Ba2TiPdO6 (space group Fm-3m), same cell size and shape as Ba2ZrPdO6 by WC → computed minimum vertical band gap 0.368 eV
EuGe2-type BaSi2, biaxially strained by +0.75% in the (0001) plane by rMS-RPBEl → computed bandgap energy 0.0 eV [experiment: unstrained BaSi2 (orthorhombic): band gap 1.3 eV (polycrystal, resistivity vs temperature)]
RhCuAg4 (space group Pmmm) by PBEsol → bulk modulus B 145 GPa
Sr2SbBr (space group P4/mmm) by SOGGA → formation enthalpy -1.5 eV per atom
AgAlS2 (space group P3m1), biaxially strained by +3% in the (0001) plane by PBEsol+D3(BJ) → computed minimum vertical band gap 1.815 eV [experiment: unstrained AgAlS2 (chalcopyrite, I-42d): band gap 3.13 eV]
HgO2 (space group Pa-3) by PBEsol+D3(BJ) → computed bandgap energy 0.0 eV
MnFeB2 (space group Amm2), +4.5% biaxial strain in the (001) plane by AM05 → net spin moment 0.8 μB per atom [experiment: unstrained MnFeB2 (alloy, Pnma): saturation moment per atom 0.6816 μB (magnetometry)]
O (space group P42/mnm), under an applied pressure of 1.5 GPa by r2SCAN+D3(BJ)-ATM → net spin moment 1.0 μB per atom
Cu6SnWSe4S4 (space group Imm2), +0.8% biaxial strain in the (010) plane by r2SCAN → strain energy Es 0.821 meV atom⁻¹, mean biaxial stress (tension positive) 0.779 GPa
ordered In0.8Ga0.2As (space group Imm2) by PBEsol → volume 27 A^3/atom
TiMn2Si (space group Fm-3m) by mBEEF (remark: doubtful) → formation enthalpy -0.4 eV per atom
Mn2CoGe (space group F-43m), ε_[001] = +1.5%, uniaxial by r2SCAN → volumetric mass density 7.611 g cm⁻³, mean NN distance 2.577 Å, minimum first-shell distance around Mn 2.577 Å, longest Mn bond length in the first coordination shell 2.577 Å, mean strain normal to the load axis -0.750 %